{"compound": "Mo3Te2Se4", "space_group": "C2/c", "system": "temperature: 900, bands: hse06, carriers: electrons, doping: 19", "method": "strained cells' stresses (r2SCAN+rVV10)", "longitudinal elastic modulus (AMSET input) [GPa]": 85}
{"compound": "indium sulfide In₂S₃", "space_group": "No. 166", "measured": "In2S3 (I41/amd): bulk modulus 63 GPa (powder, high-pressure X-ray diffraction)", "method": "r2SCAN", "bulk modulus B0 [GPa]": 28}
{"compound": "Zr-Nb-In compound ZrNb₆In", "space_group": "No. 166", "method": "r2SCAN+rVV10", "density [g/cc]": 8.47, "E_coh per atom [eV/atom]": 6.14, "electronic density of states at the Fermi level N(EF) [per eV per atom]": 1.258}
{"compound": "Li2Zn5Ge5O4N8", "space_group": "I-4", "system": "temperature: 300", "method": "Boltzmann equation in PET-MAD, on a structure that the potential relaxed and DFT didn't", "orientationally averaged κph at T = 300 K from the BTE with MLIP force constants [W/(m·K)]": 24.76, "κL along the highest-κL direction (BTE, MLIP, 300 K) [W/(m·K)]": 30.69, "MLIP-BTE phonon thermal conductivity at 300 K, minimised over all directions [W/(m·K)]": 12.90, "anisotropy factor κ_lat(max)/κ_lat(min) at T = 300 K from the BTE with MLIP force constants": 2.38, "average isotopically pure lattice thermal conductivity at 300 K (BTE, machine-learning potential) [W/(m·K)]": 27.46, "avg. phonon linewidth/frequency (300 K, BTE, ML potential) [%]": 0.59}
{"compound": "zinc antimonide ZnSb₂", "space_group": "No. 33", "system": "(100) surface plane", "method": "r2SCAN+rVV10", "valence band maximum below the vacuum level [eV]": 4.61}
{"compound": "cadmium phosphide CdP", "space_group": "No. 61", "method": "r2SCAN+rVV10", "ΔHf [eV/atom]": -0.13}
{"compound": "MnAlNbO5", "space_group": "P-1", "method": "r2SCAN+U", "net spin moment [Bohr magnetons per atom]": 0.00}
{"compound": "Be₄C₄SiZn(102)", "space_group": "No. 115", "method": "r2SCAN", "specific surface energy [J/m²]": 0.79}